orthorhombic LaScO3 [Pnma], -1.2% uniaxial strain along [010]
functional: DD-RSH-CAM
calculated Eg: 7.3 eV
observed: unstrained LaScO3 (Pnma): band gap = 6.0 eV (onset of optical conductivity)

Cd₂HgS₃ [P6₃mc, No. 186]
functional: DFT-HSE06
calculated Eg: 1.4 eV

YClBr₂ [C2/m, No. 12], (001) plane strained biaxially by +2.25%, remaining dimensions unchanged
functional: DD-r2SCANH
calculated Eg: 7.2 eV

Ca₂Pb₃O₈ [C2/m, No. 12], at a pressure of 15 GPa
functional: DFT-HSE06
calculated Eg: 2.9 eV

HfNb₅ [Cmmm, No. 65], at a pressure of 7.5 GPa
functional: DFT (LDA)
calculated Eg: 0.0 eV

ordered MgSe₀.₅S₀.₅ [P4/mmm, No. 123], m/n superlattice, m = 3, n = 3
functional: DD-RSH-CAM
calculated Eg: 3.3 eV

CuMnAs [P4/nmm, No. 129], (001) plane strained biaxially by -3%, remaining dimensions unchanged
functional: DFT-HSE06
remark: not the ground state; doubtful: it relaxed to a cell whose proportions differ from the given one's by over 8%
calculated Eg: 0.0 eV

ordered Cd₀.₇₅Zn₀.₂₅O [I4/mmm, No. 139]
functional: DFT (LDA)
calculated Eg: 0.0 eV
observed: Cd0.75Zn0.25O (alloy, Fm-3m): optical gap = 2.8 eV

Ag₂ZnSiSTe₃ [Cm, No. 8]
functional: B3LYP
calculated Eg: 1.1 eV

TiSiC₂ [P3m1, No. 156], uniaxially strained by -3% along [0001]
functional: DFT-HSE06
calculated Eg: 1.8 eV

ordered InAs₀.₅Sb₀.₅ [P4/nmm, No. 129]
functional: DFT-HSE06
calculated Eg: 0.0 eV
observed: InAs0.5Sb0.5 (alloy, zinc blende, F-43m): band gap = 0.11 eV (film, 5 K, magneto-infrared transmission)

ZnInAsSe [R3m, No. 160], (0001) plane strained biaxially by +0.5%
functional: PBEsol+D3
calculated Eg: 0.3 eV

LiLu₂O₃H [Immm, No. 71]
functional: DFT-HSE06
calculated Eg: 3.4 eV

tin(II) selenide [P3m1, No. 156], (0001) plane strained biaxially by +2.4%
functional: rMS-RPBEl
remark: doubtful: the gap is so narrow that the bands may be crossed or inverted
calculated Eg: 0.1 eV
observed: unstrained SnSe (phase not stated): band gap = 0.9 eV (indirect, bulk)

Sc3In3Sn2GeAl3 [P-1]
functional: DFT-HSE06
calculated Eg: 0.0 eV

Ba2SrGa2 [P-3m1]
functional: HISS+SOC
calculated Eg: 0.0 eV

CsGeSbI₆ [P312, No. 149], at a pressure of 3 GPa
functional: PBE0
calculated Eg: 3.4 eV

InGa₃Al₂As₆ [Pmm2, No. 25], lattice parameters set to InGa₃Al₂P₆ values
functional: DD-r2SCANH
calculated Eg: 1.8 eV

rocksaline MgMoN₂, (101̄0) plane strained biaxially by -4.5%, remaining dimensions unchanged
functional: DSH
calculated Eg: 1.4 eV

MgY₄Se₇ [Cm, No. 8], uniaxially strained by +3% along [010]
functional: DD-RSH-CAM
calculated Eg: 1.7 eV

Ti2TaGe6 [C222]
functional: DFT-r2SCAN
calculated Eg: 0.0 eV

ZnGa₂ [Fm3̄m, No. 225]
functional: r2SCAN+rVV10
calculated Eg: 0.0 eV

Zn₃SnTe₄ [I4̄2m, No. 121]
functional: B1WC
calculated Eg: 0.8 eV

Cu₂TeBr₆ [R3̄, No. 148], +2.4% axial strain along [11̄00] at fixed cross-section
functional: M05
calculated Eg: 3.5 eV